Calculated properties

Q: What does PET-OMat-S (machine-learned potential) give for Sc2Se2Te (Immm) (+0.5% biaxial strain in the (001) plane)?
A: The V/N is 27.4 Å³/atom.

Task: estimate the LDA result for RbMgBiCl6 (P312) (at 4.5 GPa).
Answer: V/N 24.8 Å³/atom

Measurements on C5H12Cl2N2Pd (P212121) at ambient pressure find a volume of 10.13 Å³/atom (150 K, diffraction).
Task: estimate the r2SCAN+rVV10 result for C5H12Cl2N2Pd (P2_12_12_1) (at 4.5 GPa).
Answer: V/N 8.2 Å³/atom

As measured, P (Cmce) has a volume of 19.03 Å³/atom (293 K, diffraction).
Q: What does rev-vdW-DF2 give for P (Im-3m)?
A: The V/N is 14.4 Å³/atom.